monteponite (CdO) | GGA-PBEsol | mean atomic volume 12.9 Å³ per atom [experiment: volume = 12.94 Å³/atom (diffraction)]
Ca2PbO4 (Pbam) | GGA-PBE | mean atomic volume 14.3 Å³ per atom [experiment: volume = 13.73 Å³/atom (diffraction)]
Sn2GeSi5 (P1) | AM05 | mean atomic volume 24.0 Å³ per atom
VSn2MoO8 (Imm2) | PET-OMat-S (machine-learned potential) | mean atomic volume 11.9 Å³ per atom
Ga4Al2P3Sb3 (Cm) | MACE-MPA-0 (machine-learned potential) | mean atomic volume 25.1 Å³ per atom
HfTa2Nb3N6 (Pm) | GGA-PBEsol | mean atomic volume 10.6 Å³ per atom
W2Co2BP (Pmn21) | GGA-PBEsol | mean atomic volume 11.0 Å³ per atom
Sb4Se3Te3 (Cm) | PBE+D3(BJ) | mean atomic volume 28.9 Å³ per atom
In2AlGaS2Te2 (C2) | PET-OMAD-S (machine-learned potential) | mean atomic volume 26.6 Å³ per atom
MgZnO2 (P-4m2) | MACE-MPA-0 (machine-learned potential) | mean atomic volume 12.3 Å³ per atom
Ti2NbN3 (I4/mmm) | PET-OMAD-S (machine-learned potential) | mean atomic volume 9.7 Å³ per atom
Lu3YO6 (Pm) | GGA-PBEsol | mean atomic volume 12.7 Å³ per atom
Al2In2PAs3 (Pm) | MACE-MPA-0 (machine-learned potential) | mean atomic volume 25.6 Å³ per atom
HfTa2NbC4 (C2/m) | r²SCAN | mean atomic volume 11.4 Å³ per atom
Mn2Ru3 (Immm) | PET-OMat-S (machine-learned potential) (remark: not the ground state) | mean atomic volume 13.0 Å³ per atom
WZ InAs | GGA-PBE | mean atomic volume 29.6 Å³ per atom [experiment: InAs (F-43m): volume = 27.79 Å³/atom (diffraction)]
Sb2SeTe2 (R3m) | DFT-LDA | mean atomic volume 29.2 Å³ per atom [experiment: Sb2SeTe2 (R-3m): volume = 30.32 Å³/atom (302 K, diffraction)]
ZnTe | bond-order (force field) | mean atomic volume 27.4 Å³ per atom [experiment: volume = 28.08 Å³/atom (diffraction)]
Ta3NbP4 (C2) | GGA-PBEsol | mean atomic volume 15.5 Å³ per atom
AuCd-type MoPt | GGA-PBE | mean atomic volume 15.3 Å³ per atom
Si2CGe (P3m1) | GGA-PBE | mean atomic volume 15.4 Å³ per atom
InGaSTe (C2) | revTPSS | mean atomic volume 26.5 Å³ per atom
CaCl2 (Fm-3m) | GGA-PBEsol | mean atomic volume 24.3 Å³ per atom [experiment: CaCl2 (Pnnm): volume = 28.09 Å³/atom (diffraction)]
MnBiSbTe4 (R3m) | PET-OMat-S+D3(BJ) (machine-learned potential) | mean atomic volume 30.0 Å³ per atom